DFT results

HfSnS4 [Cmmm], +2% biaxial strain in the (001) plane
functional: PBE
calculated energy band gap: 0.00 eV

SrCaZrMnO6 [Pmmm]
functional: LDA
magnetization M: 0.30 μ_B/atom

Ga4N3As [No. 156], +3% uniaxial strain along [1-100]
functional: optB88-vdW
density of states within about 0.2 eV of the Fermi energy: 0.097 states/eV per atom

ordered W0.5Mo0.5Te2, nanosheet, +0.8% biaxial strain in its plane
functional: Stillinger-Weber (force field)
remark: without LO-TO splitting
highest Γ-point phonon frequency: 315 cm^-1

gamma-TiAl [No. 123]
functional: LDA
mean atomic volume: 15.2 Å³ per atom

MnZn3 [No. 221]
functional: r2SCAN
remark: not the ground state; doubtful
mean atomic volume: 13.9 Å³ per atom
measured: volume = 14.38 Å³/atom (diffraction)

KTlAl2F8 [Cmmm]
functional: HSE06@PBE
calculated energy band gap: 6.34 eV

Sn2Si3Ge5 [I-4m2]
functional: MACE-MPA-0 (machine-learned potential)
remark: without LO-TO splitting
highest Γ-point phonon frequency: 300 cm^-1